Calculated properties

formula & space group & case & observed & theory & calculated bandgap energy [eV] \\
\hline
Li2HPS4 & P1 & -1% uniaxial strain along [100] & - & LDA & 2.5 \\
Ga7AlSe5S3 & P3m1 & +2.25% biaxial strain in the (0001) plane, other dimensions held & - & HSE06+D3 & 1.8 \\
MoN (molybdenum mononitride) & P6$_3$/mmc & under uniaxial strain of +2.4% in the [1-100] direction, other dimensions fixed & unstrained MoN (P63mc): band gap 0 eV (a metal, no gap) & HSE06 & 0.0 \\
NbPt$_5$Zn$_2$ & I4/mmm & (001) plane strained biaxially by -3%, remaining dimensions unchanged & - & r2SCAN & 0.0 \\
D019 WCo$_3$ & P6$_3$/mmc & -0.8% isotropic strain within the (10-10) plane & - & PBEsol & 0.0 \\
MgAu$_2$F$_{12}$ & P-4m2 & - & - & HSE06@PBE & 3.6 \\
MgCdZn4Se6 & P3m1 & - & - & LDA & 0.7 \\
NaLiSc2S4 & P3m1 & at 8 GPa & - & HSE06 & 2.2 \\
Ta$_3$NbW$_2$Ag$_2$ & Pmm2 & at 3 gigapascals & - & HSE06 & 0.0 \\
Hf$_5$TaAg$_2$ & P-4m2 & under uniaxial strain of +2.4% in the [001] direction, other dimensions fixed & - & HSE06 & 0.0 \\
CClN & I4mm & at 3 gigapascals & - & HSE06+D3 & 6.2 \\
SrCaSn$_2$O$_6$ & P4/mmm & - & - & mTASK & 3.1 \\